DFT results

ZnHgCdSe3 (P3m1) was studied in DFT-HSE06, where its calculated minimum direct energy gap equals 0.886 eV.

Within revPBE, ordered Hf0.5Zr0.5O2 (Pc) is found to have a calculated minimum direct energy gap of 3.911 eV.

cinnabar (HgS) (P3121) was studied in DFT-HSE06, where its calculated minimum direct energy gap equals 1.849 eV. When it is measured, the band gap is 2.1 eV (red HgS).

AlTlPAs (P3m1) was studied in DFT-HSE06, where its calculated minimum direct energy gap equals 0.215 eV.

Within DFT-PBEsol, SiO2 (P6222) is found to have a calculated minimum direct energy gap of 5.718 eV. In experiments on SiO2 (P42/mnm), the optical gap is 8.75 eV (single crystal, 290 K, optical absorption threshold).

AlNaTe2 (I4/mcm) (-0.5% biaxial strain in the (001) plane) was studied in DFT-PBEsol, where its calculated minimum direct energy gap equals 1.225 eV.

Within vdW-DF2, ordered Sn0.5Ge0.5Te (P4/mmm) (+2% biaxial strain in the (001) plane) (remark: doubtful: the gap is so narrow that the bands may be crossed or inverted) is found to have a calculated minimum direct energy gap of 0.060 eV.

ordered AlP0.5As0.5 (R3m) (+3% biaxial strain in the (0001) plane, other dimensions held) was studied in GW (G0W0@PBEsol), where its calculated minimum direct energy gap equals 2.517 eV.